| compound | symmetry | system | experiment | method | remark | magnetization M [μB/atom] |
|---|---|---|---|---|---|---|
| TiCo2In | Fm-3m, cubic | - | - | DFT (PBEsol) | - | 0.3 |
| VFeCoGa | F-43m, cubic | +1.6% (001) biaxial strain | - | DFT (PBEsol) | - | 0.2 |
| cubic perovskite strontium ferrate(IV) | - | +1.5% (110) biaxial strain | unstrained SrFeO3 (Pm-3m): saturation moment per atom = 0.7 μB (in a saturating field, 4 K, pulsed-field magnetization along [111]) | DFT (PBEsol) | - | 0.7 |
| FeGa2Te4 | P-42m | - | - | r2SCAN meta-GGA | not the ground state | 0.6 |